Al3P2As (P3m1) by HSE03 => theoretical direct band gap 2.953 eV
Zn2InAlO5 (P63/mmc) by HSE06@PBE => theoretical direct band gap 3.454 eV
Janus SnSSe (P3m1) by HSE03 => theoretical direct band gap 1.863 eV
CdSn2O5 (Cmcm), -1.5% (001) biaxial strain by PBE0 => theoretical direct band gap 2.846 eV
Al2PSb (R3m) by DFT-HSE06 => theoretical direct band gap 1.112 eV
Ta2O5 (Pmm2), under uniaxial strain of -1.2% in the [010] direction by HSEsol => theoretical direct band gap 4.061 eV; vs expt.: unstrained Ta2O5 (Amm2): band gap = 4.0 eV (powder, diffuse reflectance)
TaSbO5 (Pmma) by DFT-PBEsol => theoretical direct band gap 0.708 eV
Ge2N2O (Cmc21), under uniaxial strain of +1% in the [010] direction by DFT-PBEsol => theoretical direct band gap 2.821 eV
Si3Ge5 (Cm) by PBE0 => theoretical direct band gap 1.508 eV
rock salt RbBr, under uniaxial strain of -3% in the [001] direction by DFT (LDA) => theoretical direct band gap 3.920 eV; vs expt.: unstrained RbBr (rocksalt, Fm-3m): band gap = 7.4 eV
Tl2TaNbO6 (P4/mmm), under uniaxial strain of +3% in the [110] direction by DFT-HSE06 => theoretical direct band gap 0.568 eV
Zn8S3Se3Te2 (P3m1) by HSE06@PBE => theoretical direct band gap 1.283 eV